Simulation summary

- KMgH3 [Pm-3m]: HSE06 computed minimum direct energy gap 5.82 eV, ρ 1.72 g/cm3
- SrN2H6Cl2 [No. 12]: HSE06 computed minimum direct energy gap 6.39 eV
- AcRbS2 [No. 166]: HSE06 computed minimum direct energy gap 3.91 eV, computed band gap including spin-orbit coupling 3.70 eV, ρ 4.74 g/cm3, formation energy with respect to competing phases -141 meV/atom
- Pb2Rb2O3 [No. 199]: r2SCAN+rVV10 computed minimum direct energy gap 2.08 eV
- RbBiF6 [Fm-3m]: HSE06 computed minimum direct energy gap 5.92 eV, ρ 3.04 g/cm3, formation energy with respect to competing phases -159 meV/atom
- KICl [No. 139]: HSE06 computed minimum direct energy gap 2.70 eV
- PdMgBr6 [No. 146]: HSE06 computed minimum direct energy gap 2.11 eV
- InTlRb2S4 [No. 21]: HSE06 computed minimum direct energy gap 2.11 eV
- TlKO2 [No. 166]: PBEsol computed minimum direct energy gap 1.09 eV
- Na5I4Cl [No. 36]: PBE computed minimum direct energy gap 3.48 eV
- AuLiF4 [No. 15]: HSE06 computed minimum direct energy gap 5.01 eV, ρ 4.15 g/cm3, formation energy with respect to competing phases -94 meV/atom
- NbSe2I2 [No. 12]: HSE06 computed minimum direct energy gap 1.91 eV
- InFeSr2O5 [No. 46]: r2SCAN+U computed minimum direct energy gap 2.09 eV
- CaBaSe2 [No. 166]: HSE06 computed minimum direct energy gap 3.31 eV
- Ba2BeH6 [P3m1]: HSE06 computed minimum direct energy gap 3.79 eV
- beta-AgK2F4: HSE06 computed minimum direct energy gap 3.48 eV
- FeAgRb2F6 [No. 225]: r2SCAN+U computed minimum direct energy gap 2.12 eV
- matlockite PbClF: HSE06+D3 computed minimum direct energy gap 4.62 eV, ρ 7.29 g/cm3, formation energy with respect to competing phases -41 meV/atom; vs lab value: optical gap = 4.59 eV (single crystal, transmission edge), density = 7.05 g/cm³ (tetragonal, 298 K)
- NaLi3S2O8 [No. 3]: HSE06 computed minimum direct energy gap 7.80 eV, ρ 2.33 g/cm3, formation energy with respect to competing phases 40 meV/atom
- Ga3BeAsTe4 [No. 1]: HSE06 computed minimum direct energy gap 2.09 eV
- CuRb2SbSe4 [No. 11]: HSE06 computed minimum direct energy gap 1.48 eV
- NaCu2InI6 [C2]: HSE06 computed minimum direct energy gap 1.61 eV
- SrSm2BeO5 [Pna21]: HSE06 (remark: 4f levels left out) computed minimum direct energy gap 5.46 eV
- SbAsO3 [No. 14]: HSE06 computed minimum direct energy gap 4.74 eV, computed band gap including spin-orbit coupling 4.59 eV
- VBi2O5 [No. 44]: r2SCAN+U computed minimum direct energy gap 1.37 eV
- FeK3O4 [No. 62]: r2SCAN+U computed minimum direct energy gap 0.69 eV
- Au5S2Br [Imma]: HSE06 computed minimum direct energy gap 1.82 eV
- ZrHf2Ba3O9 [No. 164]: HSE06 computed minimum direct energy gap 5.21 eV, computed band gap including spin-orbit coupling 4.95 eV, ρ 7.61 g/cm3, formation energy with respect to competing phases 0 meV/atom
- LiAlTe2 [I-42d]: HSE06 computed minimum direct energy gap 3.12 eV, ρ 4.01 g/cm3, formation energy with respect to competing phases -68 meV/atom
- CdTlI3 [No. 63]: HSE06 computed minimum direct energy gap 2.98 eV
- GaLiRb2F6 [No. 225]: r2SCAN computed minimum direct energy gap 7.42 eV
- Cr2CuLi2O8 [No. 2]: r2SCAN computed minimum direct energy gap 1.30 eV